Computed values

At the rigid-ion Morse (force field) level, MgZn2O3 (I-4m2) shows a lowest q = 0 optical phonon frequency ν_opt (minus sign if imaginary) of 139.7 cm-1.
According to PBE+U, Sr4V2O9 (P63/m, #176) has a net magnetic moment μ of 0.0 μ_B/atom.
At the HSE06@PBE level, Cd2ZnSTe2 (Imm2, #44) (+2% biaxial strain parallel to (001)) shows a theoretical smallest valence-to-conduction band gap at the same k-point of 1.585 eV.
According to PBE, Co2Ni2GeSi3 (Pm, #6) ((001) biaxial strain, ε∥ = +3%, ε⊥ = 0) has a mean NN distance of 2.324 Å, a minimum first-shell distance around Ni of 2.292 Å and a longest Ni bond length in the first coordination shell of 2.864 Å.
At the PBE level, AlCu (P63/mmc) (on the lattice of SnCu) (remark: without LO-TO splitting) shows a highest optical phonon frequency at Γ of 201 cm-1.
At the r²SCAN level, CoIr3Ni2Si3 (P3m1, #156) shows a lattice parameter a of 3.816 Å, a c of 9.755 Å, a ρ of 11.30 g/cc and a mean NN distance of 2.321 Å.
Measurements on GaN (wurtzite, P63mc) find a band gap of 3.4 eV (at Γ). According to HSE06+D3(BJ), GaN (P63/mmc, #194) has a theoretical smallest valence-to-conduction band gap at the same k-point of 2.570 eV.
According to RPBE, WCoNiSi6 (P3m1, #156) (2.5 GPa) has a N(E) within ~0.2 eV of EF of 0.274 states/eV per atom.
In experiments on BP (F-43m), the smallest direct gap is 4.25 eV (film, photo- and electroreflectance). According to HSE06, wurtzite BP ([11-20] axis strained uniaxially by +1.5%) has a theoretical smallest valence-to-conduction band gap at the same k-point of 3.431 eV.
According to GFN1-xTB (tight binding), GeSi9 (I-4m2, #119) has a hole eff. mass (directional harmonic avg.) of 0.287 m_0.
At the SevenNet-l3i5 (machine-learned potential) level, Ag2HgSiO4 (Pc) shows a G_VRH of 11.12 GPa and a Young's modulus (Voigt–Reuss–Hill average) of 31.80 GPa.
According to PBEsol, Cu2GaAlTe4 (I-4, #82) (-0.5% biaxial strain parallel to (001)) has a lattice parameter a of 5.965 Å, a c of 12.03 Å, a ρ of 5.698 g/cc, a mean NN distance of 2.567 Å, a minimum first-shell distance around Te of 2.543 Å and a longest Te bond length in the first coordination shell of 2.640 Å.
At the r2SCAN+rVV10 level, InS (F-43m, #216) (1.5 GPa) (remark: doubtful: it includes the strain energy of another functional's geometry) shows a ΔH relative to C2/m of 456.1 meV atom⁻¹.
According to LDA, VMo2CrN4 (P-6m2, #187) has a volume per atom of 9 A^3/atom.
At the PBEsol level, cubic antiperovskite Ca3SiO shows a heat of formation of -1.6 eV per atom.
According to LDA, MgHgTe2 (R3m, #160) has a heat of formation of -0.5 eV per atom.
According to LDA, MnMoB2 (I-4m2) has a net magnetic moment μ of 0.4 μ_B/atom.
At the TPSS level, AlSc2N3 (C2/m) (C2/m order with 50% unlike pairs) (remark: doubtful: it includes the strain energy of another functional's geometry) shows a heat of formation of -1.7 eV per atom.
According to r2SCAN+D3(BJ)-ATM, WMo3N4 (P2/m, #10) (+2.4% biaxial strain parallel to (010)) has a N(E) within ~0.2 eV of EF of 0.488 states/eV per atom.
At the rev-vdW-DF2 level, Ge2SSe (P21/m, #11) (+1.5% axial strain along [010] at fixed cross-section) (remark: doubtful) shows an effective mass of electrons of 0.26 m_0.
At the HSE06@PBE level, ZrPtS4 (P2/m, #10) (+0.75% biaxial strain parallel to (100)) shows a theoretical energy gap of 1.3 eV.
At the PBE level, Ge3Si (R-3m) (+1% biaxial strain in the (0001) plane) shows an energy difference ΔE with respect to the unstrained lattice of 2.392 meV atom⁻¹ and an average in-plane stress (tensile positive) of 1.610 GPa.
According to PBEsol, MoAg (Cmmm, #65) (-1% biaxial strain parallel to (100)) has a N(E) within ~0.2 eV of EF of 0.720 states/eV per atom and a mean magnitude of the group velocity on the Fermi surface of 5.469 10⁵ m/s.
According to WC, Li2CrTe2 (P-4m2, #115) has a N(E) within ~0.2 eV of EF of 0.406 states/eV per atom, a degree of spin polarisation around EF of 100 % and a highest spin magnetic moment among all atomic sites of 3.589 μ_B.
According to LDA, BiMnS3 (C2/m, #12) (+0.75% biaxial strain parallel to (010)) has a highest spin magnetic moment among all atomic sites of 2.922 μ_B.
According to PBEsol, Cs2LiBiBr6 (Fm-3m, #225) ([111] axis strained uniaxially by +0.5%) has a low-frequency dielectric constant of 17.
At the PBE+U level, Tl2MnF6 (P42/mnm, #136) shows a highest spin magnetic moment among all atomic sites of 4.470 μ_B.
According to PBEsol, HfTiO4 (Pmn21, #31) (+3% axial strain along [010] at fixed cross-section) has a mean NN distance of 1.904 Å, a minimum first-shell distance around Hf of 1.974 Å and a longest Hf bond length in the first coordination shell of 2.090 Å.
According to PW91, HfWSi4 (Amm2) has a N(E) within ~0.2 eV of EF of 0.456 states/eV per atom.
According to r²SCAN, Mg2Cd3Te5 (R3m, #160) ([0001] axis strained uniaxially by +1%) has a volume per atom of 35 A^3/atom.
At the optB88-vdW level, K2NiCl4 (P4/mmm, #123) (remark: doubtful) shows a hole eff. mass (directional harmonic avg.) of 4.988 m_0.
In experiments on Pd3Fe (Pm-3m), the ordered moment is 3 μB (for Fe, neutron diffraction). According to SCAN, L12 Pd3Fe has a N(E) within ~0.2 eV of EF of 0.610 states/eV per atom, a mean magnitude of the group velocity on the Fermi surface of 3.951 10⁵ m/s, a degree of spin polarisation around EF of -50.94 % and a highest spin magnetic moment among all atomic sites of 3.525 μ_B.